ordered Mg0.5Hg0.5Br2, sheet by GGA-PBE -> E_vac − E_VBM 7.00 eV
Ga6P3As2Sb (space group P3m1), S substituting for As (site 1 of 2), 1 in 6 by GGA-PBE -> a-axis length 4.037 angstrom, unit-cell parameter c 19.82 angstrom, avg. dopant–NN distance (4 neighbors) 2.506 angstrom, relative variation of the volume per atom 0.046 %
2H β-GaSe, sheet, 1 monolayer by HSE06@PBE -> electron affinity χ 3.45 eV; vs lab value: GaSe (phase not stated): electron affinity = 3.35 eV
hexagonal LiO (space group P63/mmc), F substituting for O, 1 in 16 by r²SCAN -> net magnetic moment of the simulation cell (spin only) 1 μB, largest local magnetic moment (spin contribution) 0.662 μB
cubic NiP2 (space group Pa-3), (001) surface, 8.1 Å film by r²SCAN -> calculated VBM–CBM gap 0.00 eV; vs lab value: bulk NiP2 (C2/c): optical gap = 0.73 eV (300 K, direct)
C14 Laves phase CaLi2(10-10) surface (space group P6_3/mmc), 10.6 Å thick by GGA-PBEsol -> work function Φ 2.85 eV
Hf2Sn2Se3STe4, sheet by GGA-PBE -> ΔH_f -0.60 eV per atom
ordered BeBr0.5Cl1.5 (space group Cm) by PET-OMAD-S+D3(BJ) (machine-learned potential) -> ΔH_f -1.43 eV per atom
SrCaZr2Nb4O16 (space group C2) by GGA-PBE -> average nearest-neighbor distance around Ca (CN = 8) 2.416 angstrom, average nearest-neighbor distance around Sr (CN = 8) 2.487 angstrom
demicheleite-(Br) (BiSBr) (space group Pnma), Pb substituting for Bi, 1 in 8 by MACE-MPA-0 (machine-learned potential) (remark: doubtful: it includes the strain energy of another functional's geometry) -> substitution energy E_sub 0.08 eV
IrCo2Ni (space group P21/m), (100) surface, 5.1 Å film by GGA-PBE -> mean nearest-neighbour distance 2.415 angstrom, distance between the top and bottom atomic planes of the slab 3.727 angstrom, shortest interatomic distance 2.367 angstrom
ordered Mo0.5W0.5S2 (space group P-6m2), with +1.6% equibiaxial strain applied parallel to (0001) by rev-vdW-DF2 -> a-axis length 3.219 angstrom, unit-cell parameter c 12.29 angstrom
TiCrH (space group Amm2) by PET-OMat-S (machine-learned potential) -> lowest optical-branch frequency at the BZ center (negative for an imaginary mode) 223.8 cm^-1
B3 AlSb(110) surface, 8.8 Å thick by GGA-PBEsol -> E_vac − E_VBM 4.91 eV; vs lab value: ionisation energy = 5.22 eV (single crystal, (110) face, 2e+17 carriers per cm³, 300 K, p-type, photoemission threshold)
CuPt-ordered Al0.5Ga0.5As, neutral As-on-Al antisite defect (AsAl), supercell size: 28 atoms, reference: pure elements by PET-OMat-S (machine-learned potential) -> formation energy 2.18 eV
AgSn2 (space group Fm-3m), Ga substituting for Sn (GaSn), 1 out of 16 by GGA-PBEsol -> substitution energy E_sub 0.16 eV
CdHg2Zn2Te5 (space group Cm) by LDA (remark: doubtful: the gap is so narrow that the bands may be inverted) -> harmonic mean of the directional hole effective masses 0.053 m0
half-Heusler ScNiSb (space group F-43m) by r²SCAN -> a-axis length 6.084 angstrom, mass per unit volume 6.649 g/cc, mean nearest-neighbour distance 2.634 angstrom, shortest interatomic distance 2.634 angstrom; vs lab value: a = 6.076 Å (half-Heusler, MgAgAs type, 300 K, powder X-ray diffraction)
Si2C(001) surface (space group Fd-3m), 4.0 Å thick by GGA-PBE (remark: doubtful: it includes the strain energy of another functional's geometry) -> E_surf 0.61 J m⁻²
B2 ScRu (space group Pm-3m), (110) surface, 9.1 Å film by PW91 -> work function Φ 4.05 eV
herzenbergite (SnS) by LDA -> calculated VBM–CBM gap 0.51 eV; vs lab value: band gap = 1.09 eV (orthorhombic, 300 K)
ordered GaAs0.8Sb0.2 (space group Cm), neutral As vacancy (VAs) (site 2 of 4), supercell size: 30 atoms, reference: pure elements by r²SCAN (remark: doubtful) -> formation energy 3.55 eV
HfTiGe2Si2(110) surface (space group F222), 10.7 Å thick by r²SCAN -> E_surf 1.90 J m⁻²
ordered Ga0.5Al0.5N (space group P3m1), neutral Ga interstitial (Ga_{i}), calculated in a cell of 36 atoms by PW91 -> net magnetic moment of the simulation cell (spin only) 1 μB, largest local magnetic moment (spin contribution) 0.244 μB